Simulation summary

At the HSE level, orthorhombic K2Cu2TiSe4 (C222, #21) shows a theoretical minimum vertical band gap of 2.451 eV and an optical transition energy (median) of 6.117 eV.
When unstrained CdSiO3 (P21/c) is measured, the band gap is 5.1 eV (powder, 10 K, synchrotron UV-VUV luminescence excitation edge). At the HSE level, monoclinic CdSiO3 (ε_[010] = +2%, uniaxial) shows a theoretical minimum vertical band gap of 4.462 eV.
At the HSE level, cubic MgTiIrAl (F-43m, #216) shows a theoretical minimum vertical band gap of 1.874 eV, a harmonic mean of the directional hole effective masses of 0.692 mₑ, a polycrystalline shear modulus in the Voigt-Reuss-Hill approximation of 84.02 GPa, a polycrystalline Young's modulus (Hill) of 215.8 GPa, a stiffness matrix element C11 of 225.6 GPa and a stiffness matrix element C12 of 137.5 GPa.
At the HSE level, GaBr2 (C2/m) (at 1.5 GPa) shows a theoretical minimum vertical band gap of 3.430 eV, a harmonic mean of the directional hole effective masses of 0.826 mₑ and an optical transition energy (median) of 7.759 eV.
At the HSE level, In2AlGaSe6 (P1) (+0.75% uniaxial strain along [001]) shows a theoretical minimum vertical band gap of 2.006 eV.
At the r²SCAN+D4 level, C11H17NO3 (P1) shows a theoretical minimum vertical band gap of 4.769 eV.
At the GW (G0W0@PBEsol) level, orthorhombic TiSiO4 (Cmmm, #65) shows a theoretical minimum vertical band gap of 2.944 eV.
According to SCAN+rVV10, triclinic C2H14F4O5SZr (P-1, #2) has a theoretical minimum vertical band gap of 5.110 eV.
According to DFT-LDA, monoclinic Ge2H4O2SSe (Pc, #7) has a theoretical minimum vertical band gap of 2.498 eV.
At the HSE level, cubic Cs2LiRhF6 (Fm-3m, #225) shows a theoretical minimum vertical band gap of 4.368 eV.
At the GGA-PBEsol level, CsRbAgBi (Amm2) shows a theoretical minimum vertical band gap of 0.747 eV.
At the non-SCC DFTB+LJ (tight binding) level, orthorhombic C8H10 (Pbca, #61) ((100)-plane biaxial strain: -1.5%) shows a theoretical minimum vertical band gap of 8.108 eV.